r²SCAN run on gadolinium scandate (GdScO3) (Pnma) finished: atomic volume = 12.5 Å³/atom [expt.: volume 12.47 Å³/atom (diffraction)]
r²SCAN run on orthorhombic cordierite Mg2Al4Si5O18 finished: atomic volume = 13.4 Å³/atom [expt.: volume 13.37 Å³/atom (diffraction)]
r²SCAN run on V3N2(110) (Pmn21) finished: vacuum work function = 3.85 eV
r²SCAN run on Ra3CrS5 (P63/mcm) finished: atomic volume = 26.9 Å³/atom
r²SCAN run on Mn5GeSi2 (Amm2) finished: formation enthalpy = -0.31 eV/atom
r²SCAN run on Ti2CrRh (P4/mmm) finished: compression modulus = 168 GPa
r²SCAN run on AGGS (AgGaGeS4) (I-4), no spin finished: theoretical density = 3.95 g/cm3, E_coh = 3.59 eV/atom [expt.: AgGaGeS4 (Fdd2): density 3.97 g/cm³ (X-ray density, X-ray diffraction)]
r2SCAN+DMFT at 600 K with a fixed double counting, paramagnetic run on La6CoIn2 (P-62m), double counting: fixed, bands: r2scan, kelvin: 600 finished: DMFT gap in the paramagnetic phase = 0.0 eV
r2SCAN+rVV10 run on Tl3S2 (P21/m) finished: formation enthalpy = -0.34 eV/atom
r2SCAN+rVV10 run on lead polonide (PbPo) (Fm-3m) finished: atomic volume = 36.3 Å³/atom [expt.: volume 35.77 Å³/atom (diffraction)]
r²SCAN run on Mn2Ni (I4/mmm) finished: net magnetization = 0.00 μB per atom
r²SCAN run on Ba2HfO4 (I4/mmm) finished: computed band-gap energy = 3.84 eV